Ir8Li3MgGe4 (I4/mmm) by LDA (remark: doubtful: it includes the strain energy of another functional's geometry) -> formation energy -0.3 eV per atom
monoclinic C14H24N2NiO15P4 (C2/c), (001)-plane biaxial strain: -1% by r2SCAN+rVV10 -> volume 9 Å³ per atom; vs experimental value: unstrained C14H24N2NiO15P4 (C2/c): volume = 9.56 Å³/atom (293 K, diffraction)
orthorhombic PbRb2S2 (Ibam) by PBEsol -> volume 35 Å³ per atom
monoclinic GaCuSTe (Cc) by WC -> electron effective mass 0.07 electron masses
rhombohedral VB3 (R-3m), +0.8% strain applied along the [1-100] axis by r2SCAN -> density of states within about 0.2 eV of the Fermi level 0.155 states/eV per atom, energy relative to the unstrained cell 0.813 meV/atom, uniaxial stress, positive in tension 4.331 GPa
orthorhombic Ni6PdIr2Mn3 (Pmm2) by GAM -> density of states within about 0.4 eV of the Fermi level 1.020 states/eV per atom, spin polarisation near the Fermi level -7.97 %, largest spin moment on one atom 3.668 μB
tetragonal Pd2Ge (I4/mmm) by r2SCAN -> density 9.592 g/cm³, mean distance to the nearest neighbour 2.527 Å, lattice constant a 4.002 Å, lattice constant c 6.172 Å, shortest distance from Pd to another atom 2.527 Å; vs experimental value: Pd2Ge (Fe2P type, P-62m): density = 10.69 g/cm³ (X-ray density)
rhombohedral Al5N2PAs2 (R3m) by PET-MAD-S 1.6 (machine-learned potential) -> formation energy -0.6 eV per atom
C5H8Te3 (C2/c), at 4 GPa by HSE06+D3 -> electron effective mass 0.53 electron masses
rhombohedral V3PO7 (R3m), ↑↑↓ by r2SCAN -> magnetic moment 0.2 μB per atom
tetragonal SrS3 (P-421m) by r2SCAN -> elastic Debye temperature 322.8 K
orthorhombic ZnSiSbP (I212121) by HSE06 -> formation energy -0.1 eV per atom
trigonal InAu2PdCo (P3m1), +1% strain applied along the [0001] axis by HSE06 -> density of states within about 0.4 eV of the Fermi level 0.367 states/eV per atom, largest spin moment on one atom 2.144 μB, energy relative to the unstrained cell 0.832 meV/atom, uniaxial stress, positive in tension 1.182 GPa
orthorhombic C2H2N2S2 (Pbca), at 1.5 GPa by HSE06+D3(BJ) -> volume 13 Å³ per atom; vs experimental value: C2H2N2S2 (Pbca) at ambient pressure: volume = 14.53 Å³/atom (296 K, diffraction)
rhombohedral AlGa3BSb5 (R3m), +3% (0001) biaxial strain, out-of-plane dimension fixed by r2SCAN -> density of states within about 0.2 eV of the Fermi level 0.046 states/eV per atom, energy relative to the unstrained cell 19.98 meV/atom, mean in-plane stress, positive in tension 3.699 GPa
Pb2ZnO3 (P-3m1) by SevenNet-0+D3(BJ) (machine-learned potential) -> volume 15 Å³ per atom
chalcopyrite InCuSe2 (I-42d) by PBEsol -> formation energy -0.3 eV per atom; vs experimental value: formation enthalpy = -200 kJ/mol
orthorhombic Al2AuIn3Sb6 (Pmm2) by PET-MAD-S 1.6 (machine-learned potential) -> formation energy -0.1 eV per atom
tetragonal Rh5Y2P2 (P4/mmm) by HSE06 -> calculated band gap 0.0 eV
triclinic C20H10N4O2 (P-1), at 1 GPa by M08-SO -> calculated band gap 4.1 eV
triclinic C6H8Al2O4 (P-1), -1% strain applied along the [001] axis by HSE06+D3(BJ) -> electron effective mass 0.79 electron masses
tetragonal Ni6TaAs (P4/mmm) by r2SCAN -> density of states within about 0.2 eV of the Fermi level 0.723 states/eV per atom
orthorhombic H4CuO2Cl2 (Pmna), at 7.5 GPa by r2SCAN+D3(BJ) -> largest spin moment on one atom 0.662 μB
monoclinic Bi4La2O9 (C2) by revTPSS (remark: doubtful: it includes the strain energy of another functional's geometry) -> formation energy -2.0 eV per atom
triclinic C7H6N4S (P-1), at 0.5 GPa by PET-OMat-S+D3(BJ) (machine-learned potential) -> volume 10 Å³ per atom; vs experimental value: C7H6N4S (P-1) at ambient pressure: volume = 11.13 Å³/atom (100 K, diffraction)
scheelite-type VLuO4 (I41/a), [001]–[100] shear strain: +0.75% by PBEsol -> hole mass (harmonic mean over directions) 1.998 m_e, energy relative to the unstrained cell 0.119 meV/atom, shear stress 0.445 GPa
tetragonal HfK2Br5I (I4mm) by r2SCAN+rVV10 -> density 4.298 g/cm³, mean distance to the nearest neighbour 2.866 Å, lattice constant a 7.418 Å, lattice constant c 11.00 Å, mean distance from the K site to its 14 nearest neighbours 3.886 Å
trigonal ordered Hf0.75Zr0.25SSe (P-3m1) by r2SCAN-L -> calculated band gap 0.4 eV
RuPtPdCu (F-43m) by MACE-MPA-0 (machine-learned potential) -> lowest optical phonon at the zone centre (negative if imaginary) 102.9 cm⁻¹
tetragonal ordered Sn0.5Si6.5Pb (P-42m), (001)-plane biaxial strain: +2.4% by GFN1-xTB (tight binding) -> energy relative to the unstrained cell 8.379 meV/atom, mean in-plane stress, positive in tension 2.213 GPa
tetragonal Cu2RhIrMo4 (P4/mmm) by PET-OMat-S (machine-learned potential) -> elastic constant C44 125.2 GPa, Poisson's ratio (Hill average) 0.336
H2Mn2O3 (P-3m1) by HSE06 (remark: not the ground state) -> magnetic moment 1.4 μB per atom